- SrCuAs (space group P-6m2): r2SCAN+D3(BJ) density of states within about 0.4 eV of the Fermi level 0.196 states/eV per atom
- hexagonal Zr₂InN (space group P6₃/mmc), (11-20) biaxial strain, ε = -1%: r2SCAN volume 17.2 Å³/atom
- orthorhombic PbSnSSe (space group Pmm2): PET-OMAD-S (machine-learned potential) volume 26.5 Å³/atom
- monoclinic Au₂CaGeSe₂Te₂ (space group C2), lattice parameters set to Au₂CaSiSe₂Te₂ values: LMBJ (remark: doubtful: so small a gap may close between the k-points) calculated band gap 0.03 eV
- tetragonal In₂GaAlS₄ (space group I-4): r2SCAN volume 24.8 Å³/atom
- tetragonal Lu₂CrO₆ (space group I-42m): PET-MAD-S 1.6 (machine-learned potential) bulk modulus 136 GPa
- TiNiSb (space group P63mc): PBEsol bulk modulus 121 GPa
- tetragonal AuCd₂AlS₄ (space group I-42m): r2SCAN density 5.201 g/cm³, mean distance to the nearest neighbour 2.366 Å, lattice constant a 5.753 Å, lattice constant c 11.13 Å, mean distance from the Au site to its 4 nearest neighbours 2.544 Å
- orthorhombic GeSSe (space group I2₁2₁2₁): r2SCAN mean electron mass 0.69 m_e
- tetragonal Pb₃Ga₂O₆ (space group I4/mmm): HSE06 (remark: without LO-TO splitting) top optical phonon 590 cm-1
- cubic BeZn₃S₄ (space group P-43m), +1.6% [001] uniaxial strain: PET-OMat-S (machine-learned potential) volume 18.7 Å³/atom
- trigonal SrInO₆I (space group P312): GAM elastic constant C13 42.85 GPa, elastic constant C33 91.07 GPa, elastic constant C44 34.31 GPa, Poisson's ratio (Hill average) 0.291, longitudinal speed of sound in a polycrystal 5.142 km/s, transverse speed of sound in a polycrystal 2.792 km/s
- triclinic Ca₆Al₃GaAs₈ (space group P1): r2SCAN mean distance from Ga to its 4 nearest neighbours 2.485 Å
- trigonal Cd₆S₃SeTe₂ (space group P3m1): PET-OMAD-S (machine-learned potential) energy of formation -0.50 eV/atom
- monoclinic InGaSTe₂ (space group Cc), ε_biax = -1.5% in the (001) plane, all other strains zero: r2SCAN calculated smallest direct gap 1.716 eV
- Mg2Si (space group Fm-3m), +1% biaxial strain in the (001) plane: r2SCAN (remark: without LO-TO splitting) top optical phonon 278 cm-1; vs measured: unstrained Mg2Si (Fm-3m): highest zone-centre phonon = 267 cm⁻¹ (at 300 K)
- NaCaBi (space group F-43m): r2SCAN volume 34.9 Å³/atom
- orthorhombic ScAl₃N₄ (space group Amm2), ε_biax = +2% in the (010) plane, all other strains zero: TASK calculated smallest direct gap 4.364 eV
- Mg2Hg2S3Te (space group Cmmm): HSE06 energy of formation -0.65 eV/atom
- orthorhombic TiTaW₂ (space group Pmmm): LDA energy of formation -0.04 eV/atom
- TaPtCuZn (space group F-43m): PET-OMAD-S (machine-learned potential) volume 14.5 Å³/atom
- orthorhombic Rb₂Al₂SiGe (space group Amm2): GW (G₀W₀@r2SCAN) calculated band gap 0.50 eV
- Ti2Al (space group P63/mmc): r2SCAN density of states within about 0.2 eV of the Fermi level 1.026 states/eV per atom, shear modulus (Hill average) 76.03 GPa, Young's modulus (Hill average) 189.0 GPa, elastic constant C11 230.6 GPa, elastic constant C12 102.1 GPa, elastic constant C13 48.90 GPa
- rhombohedral BaCaPtAl (space group R3m): AM05 density of states within about 0.2 eV of the Fermi level 0.977 states/eV per atom, mean Fermi velocity 3.193 10⁵ m/s, Drude plasma energy (mean over directions) 3.495 eV, Drude plasma energy (in the basal plane) 3.869 eV, Drude plasma energy (along c) 2.591 eV, resistivity times mean free path, ρλ (mean over directions) 17.12 10⁻¹⁶ Ω m²
- ScGaAl2O6 (space group R3m): GW (G₀W₀@r2SCAN) calculated smallest direct gap 5.486 eV
- Zr2PtNiGe2 (space group P-4m2): PBEsol+DMFT calculated band gap 0.36 eV
- Al2CS (space group I-42d): MACE-MPA-0 (machine-learned potential) bulk modulus 116 GPa
- monoclinic Cu₃AuF₈ (space group C2/m): r2SCAN+D3(BJ) (remark: not the ground state; doubtful) hole mass (harmonic mean over directions) 5.640 m_e
- tetragonal YZrTe (space group P4/nmm): PBEsol energy of formation -0.93 eV/atom
- trigonal HgCd₂S₂Te (space group P3m1), lattice parameters set to HgZn₂S₂Te values: r2SCAN calculated band gap 0.00 eV
- orthorhombic MnPd₃O₆ (space group Cmmm): HSE06 energy of formation -0.74 eV/atom
- B5P3Sb2 (space group R3m), +1% biaxial strain in the (0001) plane: HSE06 calculated smallest direct gap 1.766 eV, energy relative to the unstrained cell 3.076 meV/atom, mean in-plane stress, positive in tension 3.443 GPa